DFT results

Li24Hf12AsN23 (P31m) by r2SCAN → volume 10 A^3/atom
triclinic SbP4O12 (#2) by r2SCAN+rVV10 → volume 13 A^3/atom
trigonal Cs2RbPd3In5 (#164) by r2SCAN+rVV10 → volume 39 A^3/atom
orthorhombic Ag2S (#19) by r2SCANh → volume 20 A^3/atom [measured: Ag2S (P21/c): volume 18.90 Å³/atom (diffraction)]
Y3AlC3 (Pnma) by r2SCAN → volume 16 A^3/atom
triclinic HgBe7Te8 (#1) by r2SCAN → volume 24 A^3/atom
ilmenite-type NaNbO3 by r2SCAN → volume 13 A^3/atom [measured: volume 12.83 Å³/atom (diffraction)]
Ti4V4Re2O25 (P-1) by r2SCAN+rVV10 → volume 15 A^3/atom
hexagonal Hf2TaAlC2 (#194) by r2SCAN → volume 15 A^3/atom
tetragonal Sc3Cu4Au (#123) by r2SCAN → volume 16 A^3/atom
orthorhombic W2Ni2B2H (#38), no spin by r2SCAN → volume 9 A^3/atom
hexagonal CaPd6Bi (#187) by r2SCAN → volume 17 A^3/atom
tetragonal LaCd11 (#141) by r2SCAN → volume 23 A^3/atom
orthorhombic TaMoB2 (#38) by r2SCAN → volume 11 A^3/atom
orthorhombic Cs2GeCl4 (#42) by r2SCAN+rVV10 → volume 34 A^3/atom
monoclinic CdFe15TiGe7O32 (#8) by HSE06 → volume 11 A^3/atom
rhombohedral PdIn32Sn8S31 (#146) by HSEsol → volume 26 A^3/atom
rhombohedral MnIn30HfO48 (#148) by r2SCAN → volume 13 A^3/atom
monoclinic CaTi2Ta4N10 (#8) by r2SCAN → volume 12 A^3/atom
Ba7Cu8PtSi16O48 (P1) by HSE06 → volume 14 A^3/atom
triclinic Na3Li8CuAl12O24 (#1) by HSE06 → volume 11 A^3/atom
orthorhombic MgZnSiO4 (#62) by HSE06 → volume 10 A^3/atom
orthorhombic Rb2MgSe2 (#72) by r2SCAN+rVV10 → volume 33 A^3/atom
triclinic Cs2SnTe4 (#2) by r2SCAN+rVV10 → volume 44 A^3/atom